DFT results

crystal	symmetry	case	lab value	theory	V/N [Å³ per atom]
Ta₂RuGe₂ (tantalum ruthenium germanide)	P4/mbm, no. 127	-	-	PET-OMat-S (machine-learned potential)	16
L12 Rh₃V	-	-0.8% (001) biaxial strain	unstrained Rh3V (Pm-3m): volume = 13.66 Å³/atom (diffraction)	PBEsol	13
BaTi2PbO6	P4/mmm	-	-	PBEsol	12
MgBa₂N₆C₆O₆	R3̄, no. 148	-	volume = 11.37 Å³/atom (153 K, diffraction)	r2SCAN	11
Sc₃CAs	Cmcm, no. 63	-	-	r2SCAN	17
W₃S₂Se₄	P3m1, no. 156	ε_[112̄0] = +1%, uniaxial	-	rev-vdW-DF2	20
Ag2Bi2ZrO4Se2	I4/mmm	-1.5% biaxial strain in the (001) plane	-	PBEsol	16
nitronium nitrate (N2O5)	P63/mmc	at 1 GPa	N2O5 (P63/mmc) at ambient pressure: volume = 11.89 Å³/atom (diffraction)	MACE-MPA-0+D3(BJ) (machine-learned potential)	12